First-principles data

CrWSi4 in F222, no. 22 / TASK / average DOS within approximately ±0.4 eV of the Fermi level 0.216 states/eV per atom
MgCd3S4 in I-42m, no. 121 / HSEsol / computed band gap 2.60 eV
NiCuGa2 in I-4m2, no. 119 / RPA@r2SCAN / enthalpy of formation -0.21 eV/atom
Ti3Co in Immm, no. 71 / DFT-PBEsol / average DOS within approximately ±0.2 eV of the Fermi level 1.188 states/eV per atom / mean carrier speed at the Fermi energy 2.430 10⁵ m/s
CsK4CuO2Se in P4/mmm, no. 123, uniaxially strained by +1.5% along [001] / PBEsol+D3 / atomic volume 28.3 A^3/atom
In2Al2NP3 in C2, no. 5, cell parameters taken from Ga2Al2NP3 / hybrid DFT (HSE06) / nearest-neighbor distance averaged over all atoms 2.078 Å / average In-site bond length (first coordination sphere) 2.151 Å
Cu2HfBr6 in R-3 / PBEsol+U+D3(BJ) (remark: doubtful) / directional harmonic mean hole mass ⟨1/mh*⟩⁻¹ 0.841 m0
SrMg2PtGa in I4mm / PET-OMAD-S (machine-learned potential) (remark: without LO-TO splitting) / highest phonon wavenumber at q = 0 (without LO–TO splitting) 269 cm⁻¹
Ba2SrCu6Ga3 in C2/m / rMS-RPBEl (remark: doubtful) / average DOS within approximately ±0.4 eV of the Fermi level 0.554 states/eV per atom
Hf3S5Se in Cm / rev-vdW-DF2 (remark: doubtful: it includes the strain energy of another functional's geometry) / enthalpy of formation -1.74 eV/atom
CaTe in P6_3/mmc, no. 194 / hybrid DFT (HSE06) / computed band gap 2.46 eV [measured: CaTe (Fm-3m): optical gap = 4.1 eV]
LaPtIn3 in I4mm, no. 107, -2% biaxial strain parallel to (001) / hybrid DFT (HSE06) / atomic volume 24.7 A^3/atom